Simulation summary

- Zn3CrZr4 [P4/mmm, #123]: r²SCAN average volume per atom 18.0 Å^3/atom
- Cs2NpBr6 [Fm-3m]: GGA-PBEsol average volume per atom 36.6 Å^3/atom
- RuIn3 [P42/mnm]: r²SCAN average volume per atom 22.5 Å^3/atom
- In4Ir3CoFe4Ti4 [P-43m, #215]: GGA-PBEsol average volume per atom 14.2 Å^3/atom
- Al7Co2Fe2 [C2/m, #12]: EAM (force field) average volume per atom 15.1 Å^3/atom
- SnZnCu2S4 [Pmn21, #31]: WC average volume per atom 19.6 Å^3/atom [measured: SnZnCu2S4 (I-4): volume 20.02 Å³/atom (293 K, diffraction)]
- Li2KSb [Pmmn, #59]: MACE-MPA-0 (machine-learned potential) average volume per atom 27.8 Å^3/atom
- Ni3TlO6 [C2/m, #12]: GGA-PBEsol average volume per atom 13.0 Å^3/atom
- Pd4As [P-421c, #114]: GGA-PBEsol average volume per atom 15.1 Å^3/atom
- NiAu [P4/nmm]: r²SCAN average volume per atom 14.1 Å^3/atom
- Ti3Te2 [I4/mmm]: r2SCAN+D3(BJ) average volume per atom 21.6 Å^3/atom
- NiMoSi [Pnma, #62]: r²SCAN average volume per atom 12.6 Å^3/atom
- AlW [Fd-3m, #227]: EAM (force field) average volume per atom 17.3 Å^3/atom
- Cu2NiCo4 [R3m, #160]: EAM (force field) average volume per atom 11.3 Å^3/atom
- Bi4La4Cs4SeS [Cmmm, #65]: r²SCAN average volume per atom 45.3 Å^3/atom
- Hf2SiGeO8 [I-4m2]: r²SCAN average volume per atom 11.1 Å^3/atom
- Bi2Ca4AsPO12 [Cm, #8]: OFR2 average volume per atom 14.2 Å^3/atom
- K2RbI3 [Immm, #71]: GGA-PBEsol average volume per atom 44.9 Å^3/atom
- NaZr2AsTe2 [R-3m]: PET-OMat-S (machine-learned potential) average volume per atom 25.5 Å^3/atom
- InK3Br4 [I4/mmm, #139]: HSEsol average volume per atom 35.1 Å^3/atom
- InNi2Y [P63/mmc, #194]: r²SCAN average volume per atom 17.6 Å^3/atom
- Mo2Ti3HfC4N2 [C2, #5]: MACE-MPA-0 (machine-learned potential) average volume per atom 10.5 Å^3/atom
- In3Ga2NiLu3 [P-62m, #189]: GGA-PBEsol average volume per atom 19.9 Å^3/atom
- Au5Sn4 [I4/m]: MACE-MPA-0 (machine-learned potential) average volume per atom 25.0 Å^3/atom